DFT results

crystal & symmetry & system & theory & remark & ω_max(Γ) [cm^-1] & measured \\
\hline
ordered Cd0.5Hg0.5S0.5Se0.5 & R3m, rhombohedral & -2% (0001) biaxial strain & PBEsol & without LO-TO splitting & 264 & - \\
4H-copper & P63/mmc, hexagonal & - & r2SCAN & without LO-TO splitting & 260 & - \\
BaBiO2Cl & Cmcm, orthorhombic & +1% (001) biaxial strain & PET-OMat-S (machine-learned potential) & without LO-TO splitting & 543 & - \\
ordered Mg0.5Zn0.5Cl2 & C2/m, monoclinic & +0.8% (100) biaxial strain & MACE-MPA-0+D3(BJ) (machine-learned potential) & without LO-TO splitting & 301 & - \\
ZnSnN2 & R3m & - & PBE+D3(BJ) & without LO-TO splitting & 616 & - \\
LiCdIn2 & F-43m, cubic & - & PET-MAD-S 1.6 (machine-learned potential) & without LO-TO splitting & 199 & - \\
In3O4 & Fd-3m, cubic & - & MACE-MPA-0 (machine-learned potential) & without LO-TO splitting & 440 & - \\
ordered In0.25Al0.75As & P-4m2, tetragonal & in the unit cell of GaAl3As4 & PBE & without LO-TO splitting & 384 & - \\
WSeTe & - & sheet & SevenNet-l3i5 (machine-learned potential) & without LO-TO splitting & 269 & - \\
LiPdGa2 & Fm-3m, cubic & 5 GPa & PET-OMat-S (machine-learned potential) & without LO-TO splitting & 368 & - \\
Ag3Bi2SbSe6 & P-3m1, trigonal & - & SevenNet-l3i5 (machine-learned potential) & without LO-TO splitting & 161 & - \\
Bi2Te3 & - & sheet, -1% biaxial strain in its plane & PET-OMat-S+D3(BJ) (machine-learned potential) & without LO-TO splitting & 152 & - \\
ordered AlSb0.75As0.25 & Amm2, orthorhombic & +1.6% (001) biaxial strain, out-of-plane dimension fixed & PBE & without LO-TO splitting & 328 & - \\
Zn3O4 & Fd-3m & - & PET-OMat-S (machine-learned potential) & without LO-TO splitting & 559 & - \\
corundum-type diindium trioxide & R-3c, rhombohedral & - & r2SCAN & without LO-TO splitting & 611 & highest zone-centre phonon 590.3 cm⁻¹ (powder, room-temperature Raman scattering) \\
SrCaNCl & R3m & - & PBEsol & without LO-TO splitting & 417 & - \\
sodium metaniobate & Amm2, orthorhombic & - & PBEsol & without LO-TO splitting & 627 & - \\
ordered PbHf0.5Zr0.5O3 & P4/mmm, tetragonal & 12 GPa & MACE-MPA-0 (machine-learned potential) & without LO-TO splitting & 823 & - \\
rhombohedral tungsten(IV) sulfide & - & +2% (10-10) biaxial strain, out-of-plane dimension fixed & PBE+D3(BJ) & without LO-TO splitting & 426 & unstrained WS2 (P63/mmc): highest zone-centre phonon 438.3 cm⁻¹ (powder, 300 K, infrared reflectance) \\
La5LuO9 & R3, rhombohedral & - & MACE-MPA-0 (machine-learned potential) & without LO-TO splitting & 525 & - \\
Li2CrSe2 & P-4m2, tetragonal & - & MACE-MPA-0 (machine-learned potential) & without LO-TO splitting & 355 & - \\
BiCuSeO & P4/nmm & at 5 GPa & PBEsol & without LO-TO splitting & 438 & - \\
Pb2FeSnO6 & P4/mmm & - & MACE-MPA-0 (machine-learned potential) & without LO-TO splitting & 666 & - \\
AgAl3 & P4/mmm, tetragonal & -3% (001) biaxial strain, out-of-plane dimension fixed & PET-OMAD-S (machine-learned potential) & without LO-TO splitting & 331 & - \\